Within PBEsol, vacancy-ordered double perovskite cesium hexabromostannate (Fm-3m, cubic) is found to have an energy of formation of -1.41 eV/atom. WMoB (P3m1, trigonal) was studied in LDA, where its energy of formation equals -0.18 eV/atom. Within PBE, rubidium hexafluorosilicate (Rb2SiF6) (Fm-3m, cubic) is found to have a mean electron mass of 0.54 m_e. zinc-blende AlP (F-43m) (+0.5% biaxial strain in the (001) plane) was studied in revPBE+D3, where its calculated band gap equals 1.57 eV. Experimentally, unstrained AlP (F-43m) has a band gap of 2.45 eV (300 K, indirect). AgCuSb2 (P-3m1) was studied in PBE, where its density of states within about 0.2 eV of the Fermi level equals 0.428 states/eV per atom and its mean Fermi velocity equals 7.656 10⁵ m/s. Within PBEsol, ordered Ga0.5Al0.5N (R3m, rhombohedral) (under 4.5 GPa) is found to have a mean electron mass of 0.23 m_e. Within PBEsol, cubic rhenium trioxide is found to have a mean Fermi velocity of 8.729 10⁵ m/s, a Drude plasma energy (mean over directions) of 5.845 eV and a resistivity times mean free path, ρλ (mean over directions) of 12.85 10⁻¹⁶ Ω m². In the lab, it shows a plasma energy of 5.5 eV. CuMgPdSn (F-43m, cubic) was studied in optB88-vdW, where its calculated band gap equals 0.00 eV. L12 ZrIr3 (Pm-3m) was studied in LDA, where its volume equals 14.9 Å³/atom. When ZrIr3 (Pm-3m) is measured, the volume is 15.29 Å³/atom (diffraction). Within PBEsol, beryllium telluride (BeTe) (F-43m, cubic) (under 2 GPa) is found to have a shear modulus (Hill average) of 42.24 GPa, a Young's modulus (Hill average) of 105.0 GPa, an elastic constant C11 of 108.5 GPa, an elastic constant C12 of 47.89 GPa and an elastic constant C44 of 52.75 GPa. Experimentally, BeTe (F-43m) has a C11 of 89 GPa (film, Raman frequencies of folded acoustic phonons). ordered Sn0.5Ge0.25Si0.25 (P-4m2, tetragonal) (+1.2% equibiaxial strain in (001)) was studied in PBEsol, where its elastic constant C44 equals 41.50 GPa, its energy relative to the unstrained cell equals 2.113 meV/atom, its mean in-plane stress, positive in tension equals 1.048 GPa, its Poisson's ratio (Hill average) equals 0.237, its longitudinal speed of sound in a polycrystal equals 4.455 km/s and its transverse speed of sound in a polycrystal equals 2.615 km/s. SrPd (Cmcm, orthorhombic) (keeping the LaPd lattice) was studied in PBEsol, where its mean distance to the nearest neighbour equals 2.920 Å and its mean distance from the Sr site to its 7 nearest neighbours equals 3.092 Å.